DFT results

With vdW-DF3-opt2, we obtain for LuNi2B2C in I4/mmm a cell parameter a of 3.451 Å and a c of 10.507 Å. Measurements on LuNi2B2C (I4/mmm) find a = 3.464, c = 10.631 Å (diffraction).